| formula | symmetry | case | theory | remark | result | measured |
|---|---|---|---|---|---|---|
| Ta2O5 | C2/m | +2.4% uniaxial strain along [001] | evGW@r2SCAN | - | calculated smallest valence-to-conduction band gap at the same k-point 6.247 eV | unstrained Ta2O5 (Amm2): band gap = 4.0 eV (powder, diffuse reflectance) |
| chalcopyrite silver thiogallate | I-42d | (100) biaxial strain, ε = +3.6% | HSE06 | - | calculated smallest valence-to-conduction band gap at the same k-point 2.168 eV; hole eff. mass (directional harmonic avg.) 0.622 m_0; median photon energy hν for optical transitions 6.842 eV | unstrained AgGaS2 (I-42d): band gap = 2.64 eV (300 K, direct, absorption) |
| Pb2SeTe | Pmn21 | - | HSEsol | - | calculated smallest valence-to-conduction band gap at the same k-point 0.822 eV | PbSe0.5Te0.5 (alloy, Fm-3m): band gap = 0.3 eV (300 K, optical gap) |
| CuAu-type copper indium sulfide | - | - | r2SCANh | - | calculated smallest valence-to-conduction band gap at the same k-point 1.005 eV; median photon energy hν for optical transitions 5.614 eV | CuInS2 (chalcopyrite, I-42d): band gap = 1.5 eV |
| Cd2GaBiO6 | R3 | - | QSGW | - | calculated smallest valence-to-conduction band gap at the same k-point 2.141 eV | - |
| ZnAl2Se4 | R-3m | +1% biaxial strain in the (0001) plane | r2SCAN+D3(BJ) | - | calculated smallest valence-to-conduction band gap at the same k-point 1.698 eV | unstrained ZnAl2Se4 (I-4): band gap = 3.52 eV (13 K, optical energy gap) |
| Bi5Sb3O14 | P-1 | - | HSE06 | - | calculated smallest valence-to-conduction band gap at the same k-point 2.199 eV | - |
| COSe | R3m | (10-10) biaxial strain, ε∥ = +4.5%, ε⊥ = 0 | DD-r2SCANH | - | calculated smallest valence-to-conduction band gap at the same k-point 7.920 eV | - |
| Ti3PtS8 | R-3m | at 4.5 gigapascals | HSE12s | - | calculated smallest valence-to-conduction band gap at the same k-point 0.579 eV | - |
| Ga3BP4 | I-42m | at 6 gigapascals | GLLB-SC | - | calculated smallest valence-to-conduction band gap at the same k-point 1.867 eV | - |
| AuInO2 | P63/mmc | same cell size and shape as AuBiO2 | LAK | doubtful: the gap is so narrow that the bands may be crossed or inverted | calculated smallest valence-to-conduction band gap at the same k-point 0.687 eV | - |
| ordered Ga0.6Al0.4P0.8Sb0.2 | R3m | (11-20) biaxial strain, ε = -2.25% | HSE06 | - | calculated smallest valence-to-conduction band gap at the same k-point 0.586 eV | - |
| C5H13O3P | P21/c | at 1 GPa | r2SCANh | - | calculated smallest valence-to-conduction band gap at the same k-point 6.706 eV | - |
| Zr4N2O5 | I4cm | (110) biaxial strain, ε = -1% | DD-r2SCANH | - | calculated smallest valence-to-conduction band gap at the same k-point 4.110 eV | - |
| C6FI2N3O6 | C2 | -1% uniaxial strain along [001] | HSE06+D3 | - | calculated smallest valence-to-conduction band gap at the same k-point 3.205 eV; strain energy per atom 0.209 meV atom⁻¹; uniaxial stress (+ tensile, − compressive) -0.076 GPa | - |
| CH7N7O4 | Pc | - | DD-r2SCANH | - | calculated smallest valence-to-conduction band gap at the same k-point 6.038 eV | - |